First-principles data

## indium niobate (P2/c, No. 13), point defect Cu_In, 12.5% Cu
DFT (r2SCAN) results
calculated max. energy gap near EF: 2.503 eV
calculated ε(lowest unoccupied) − ε(highest occupied): 1.006 eV

## Al2GaInSb4 (Amm2, No. 38), point defect Ge_Ga (site 2 of 2), 1 in 4
hybrid DFT (HSE06) results
calculated max. energy gap near EF: 0.464 eV
calculated ε(lowest unoccupied) − ε(highest occupied): 0.000 eV

## calcium selenate (Cmce, No. 64), vanadium incorporated on the Se sublattice, 1 in 4
hybrid DFT (HSE06) results
calculated max. energy gap near EF: 3.545 eV
calculated ε(lowest unoccupied) − ε(highest occupied): 2.100 eV
net spin magnetization integrated over the cell: 1 μB
largest local magnetic moment (spin contribution): 0.761 μB

## MgCu2SiS4 (Pmn21), Ag substituting for Cu, 12.5% Ag
hybrid DFT (HSE06) results
calculated max. energy gap near EF: 2.998 eV
calculated ε(lowest unoccupied) − ε(highest occupied): 2.998 eV
expt.: undoped MgCu2SiS4 (Pmn21): band gap 3.2 eV (powder, UV/Vis/NIR diffuse reflectance)

## CuPS3 (P42/mnm, No. 136), point defect Sb_P, 1 in 8
DFT (r2SCAN) results
calculated max. energy gap near EF: 0.694 eV
calculated ε(lowest unoccupied) − ε(highest occupied): 0.694 eV
expt.: undoped CuPS3 (P42/mnm): band gap 2.2 eV (298 K, UV-vis diffuse reflectance)

## inverse spinel magnesium indium oxide (Imma, No. 74), point defect Pb_In (6-fold site), 1 in 8
OFR2 results
calculated max. energy gap near EF: 0.888 eV
calculated ε(lowest unoccupied) − ε(highest occupied): 0.000 eV

## BaB2HfO6 (R-3, No. 148), point defect Bi_Hf, 1 in 4
hybrid DFT (HSE06) results
calculated max. energy gap near EF: 4.401 eV
calculated ε(lowest unoccupied) − ε(highest occupied): 1.121 eV
net spin magnetization integrated over the cell: 1 μB
largest local magnetic moment (spin contribution): 0.221 μB

## In5Ga2P6As (R3m)
HISS results
calculated max. energy gap near EF: 1.361 eV
calculated ε(lowest unoccupied) − ε(highest occupied): 1.361 eV

## HgCd4SeTe4 (I-4, No. 82), point defect As_Te, 1 in 12
hybrid DFT (HSE06) results
calculated max. energy gap near EF: 1.065 eV
calculated ε(lowest unoccupied) − ε(highest occupied): 0.000 eV

## Si3Ge2Sn (Pmm2), neutral Sn-on-Ge antisite (next to 4 Si), 24-atom cell
hybrid DFT (HSE06) results
calculated max. energy gap near EF: 0.534 eV
calculated ε(lowest unoccupied) − ε(highest occupied): 0.534 eV

## Ba2GeP2 (P21/c), B substituting for Ge, 1 in 8
DFT (r2SCAN) results
calculated max. energy gap near EF: 0.302 eV
calculated ε(lowest unoccupied) − ε(highest occupied): 0.179 eV

## yttrium zirconate (C2/m, No. 12), point defect F_O (4-fold site), 1 in 21
DD-RSH-CAM results
calculated max. energy gap near EF: 4.764 eV
calculated ε(lowest unoccupied) − ε(highest occupied): 2.345 eV
net spin magnetization integrated over the cell: 1 μB
largest local magnetic moment (spin contribution): 0.184 μB

## Ga7P2As5 (I-4m2, No. 119), point defect Bi_As (site 3 of 3), 1 in 10
DFT (LDA) results
calculated max. energy gap near EF: 0.274 eV
calculated ε(lowest unoccupied) − ε(highest occupied): 0.274 eV

## magnesium orthosilicate (Cmc21, No. 36), point defect Ru_Mg (4-fold site), 1 in 12
GW (G0W0 from r2SCAN) results
calculated max. energy gap near EF: 3.929 eV
calculated ε(lowest unoccupied) − ε(highest occupied): 3.929 eV
expt.: undoped Mg2SiO4 (forsterite, Pnma): band gap 8.7 eV (300 K, normal-incidence specular reflectance)

## Ag2SrBaTe2F2 (P4mm, No. 99), point defect Bi_Te (site 2 of 2), 1 in 8
hybrid DFT (HSE06) results
calculated max. energy gap near EF: 1.486 eV
calculated ε(lowest unoccupied) − ε(highest occupied): 0.000 eV
largest local magnetic moment (spin contribution): 0.264 μB

## Zn4Cd2S5Se (Pm, No. 6), point defect Hg_Cd (next to 4 S), 1 in 4
DFT (LDA) results
calculated max. energy gap near EF: 1.068 eV
calculated ε(lowest unoccupied) − ε(highest occupied): 1.068 eV